First-principles data

According to HSE06, monoclinic Li4K4Te3Se (space group No. 6) has a volume per atom of 27.8 A^3/atom.
According to HSE06, orthorhombic Cd3STe2 (space group No. 44) (-2% (001) biaxial strain) has a cell length a of 4.389 Å, a lattice parameter b of 13.20 Å, a c lattice constant of 6.481 Å, a mass density of 5.526 g/cc, an average nearest-neighbor distance ⟨dNN⟩ of 2.641 Å and a min. Te–1NN distance of 2.810 Å.
According to SevenNet-l3i5 (machine-learned potential), tetragonal AgAuPd (space group No. 107) has a lowest ω_opt(Γ) (< 0 if imaginary) of 89.05 cm-1.
According to HSE06, tetragonal GaK2F5 (space group No. 123) has a computed band gap of 7.92 eV.
At the SCAN+rVV10 level, rhombohedral LiKCsP (space group No. 160) (remark: doubtful: it relaxed to a cell whose proportions differ from the given one's by over 8%) shows an electron effective mass of 0.16 mₑ.
At the HSE06 level, rhombohedral InYAg2I6 (space group No. 146) shows an orientationally averaged effective hole mass (harmonic average) of 1.397 mₑ.
According to r²SCAN, tetragonal CdSiN2 (space group No. 122) (+2.4% (001) biaxial strain) has a computed band gap of 2.09 eV.
At the optB88-vdW level, tetragonal TaSiBi (space group No. 129) (remark: doubtful) shows a density of states within about 0.2 eV of the Fermi energy of 0.364 states/eV per atom.
At the r²SCAN level, Zn4IrCu (space group I4/mmm) shows a lowest ω_opt(Γ) (< 0 if imaginary) of 57.10 cm-1.
At the optB88-vdW level, rhombohedral ZnCdS2 (space group No. 160) (shear strain of +4.5% between the [0001] and [11-20] directions) shows a strain energy of 2.505 meV atom⁻¹ and a shear stress σs of 0.781 GPa.
Experiment gives FeBaO3 (Pm-3m) a saturation moment per atom of 0.7 μB (cubic perovskite, powder, in a saturating field, magnetisation). At the GGA-PBEsol level, cubic FeBaO3 (space group No. 221) shows a net spin moment of 0.71 Bohr magnetons per atom.
According to PBEsol on HSE06 bands + SOC, tetragonal CdRbP (space group No. 129) has a spherically averaged electron mobility μn (300 K) of 413.2 cm² V⁻¹ s⁻¹, a μe,ab (300 K) of 458.8 cm² V⁻¹ s⁻¹, an electron mobility μe in the c direction at 300 K of 322.0 cm² V⁻¹ s⁻¹, a one-third of the trace of the hole mobility tensor at 300 K of 28.29 cm² V⁻¹ s⁻¹, a μh (⊥ c, 300 K) of 39.79 cm² V⁻¹ s⁻¹ and a c-axis μp at 300 K of 5.278 cm² V⁻¹ s⁻¹.
According to vdW-DF3-opt2, trigonal Cu2LaBaSb2 (space group No. 164) has a density of states within about 0.2 eV of the Fermi energy of 0.588 states/eV per atom.
According to r²SCAN, tetragonal OsNaCsO4 (space group No. 82) (-1% (100) biaxial strain) has a computed direct band gap of 1.518 eV.
At the optB88-vdW level, trigonal Ga2H2IBr3 (space group No. 156) shows a density of states within about 0.2 eV of the Fermi energy of 0.547 states/eV per atom.
When MgNb2O6 (Pbcn) is measured, the formation enthalpy is -2576 kJ/mol (powder, DSC heat of reaction of MgO with Nb2O5). According to WC, MgNb2O6 (space group C2/m) (remark: doubtful: it includes the strain energy of another functional's geometry) has a ΔEf of -2.77 eV/atom.